First-principles data

When Bi1 F1 Te1 (P3m1) is calculated with r²SCAN+D4, the V/N is 25.1 Å^3/atom.
When Laves phase CsBi2 (Fd-3m) (NSP calculation) is calculated with r2SCAN, the V/N is 39.0 Å^3/atom.
When Br1 Cl1 Mg1 (P3m1) is calculated with HSE06+D3, the V/N is 23.5 Å^3/atom.
When Br6 Tl2 W1 (I4/m) is calculated with r²SCAN+rVV10, the V/N is 30.1 Å^3/atom.
When Cr1 K1 O4 Rb2 (P-1) is calculated with r²SCAN+U, the V/N is 19.0 Å^3/atom.
We ran r²SCAN+U on Cs2ZnVF6 (Fm-3m) and found that its V/N is 15.3 Å^3/atom.
We ran r2SCAN on Hg3 Mg5 (P63/mcm) and found that its V/N is 21.5 Å^3/atom. Experiment gives it a volume of 21.90 Å³/atom (diffraction).
We ran r2SCAN on Pt1 Si1 Y1 (P-62m) and found that its V/N is 18.7 Å^3/atom.
When B2 O3 (P212121) is calculated with r²SCAN+rVV10, the V/N is 10.0 Å^3/atom. As measured, B2 O3 (P3121) has a volume of 9.05 Å³/atom (diffraction).
When N2 S4 Sc3 Zr3 (P-6m2) is calculated with r2SCAN, the V/N is 15.6 Å^3/atom.
When Cr3 H2 O8 Os1 (C2/m) is calculated with r2SCAN, the V/N is 8.9 Å^3/atom.
When Dion–Jacobson layered perovskite CsLaNb2O7 is calculated with r²SCANh, the V/N is 15.6 Å^3/atom. Experiment gives CsLaNb2O7 (P4/mmm) a volume of 15.49 Å³/atom (296 K, diffraction).